Q: What does DFT (r2SCAN) give for barium yttrium oxide (Pnma, orthorhombic)?
A: The volume per atom is 15.6 Å³/atom.

In the lab, Ca3SiO5 (Cm) shows a volume of 13.36 Å³/atom (diffraction).
Q: What does DFT (r2SCAN) give for Ca3SiO5 (P4/ncc)?
A: The volume per atom is 13.2 Å³/atom.

Q: What does DFT (r2SCAN) give for LaCu (Pm-3m)?
A: The volume per atom is 24.3 Å³/atom.

Q: What does r²SCAN+rVV10 give for ZrOI2 (R3m, rhombohedral)?
A: The volume per atom is 24.2 Å³/atom.

Task: estimate the DFT (r2SCAN) result for Ba2Ni2Br (P-6m2, hexagonal).
Answer: volume per atom 28.4 Å³/atom

Task: estimate the r²SCAN+rVV10 result for Ca2CuCd2P3 (P-6m2, hexagonal).
Answer: volume per atom 21.1 Å³/atom

Q: What does DFT (PBEsol) give for cristobalite-type phosphorus oxynitride (I212121, orthorhombic)?
A: The volume per atom is 12.6 Å³/atom.

Q: What does DFT (r2SCAN) give for V3GaB5 (P-3m1, trigonal)?
A: The volume per atom is 9.1 Å³/atom.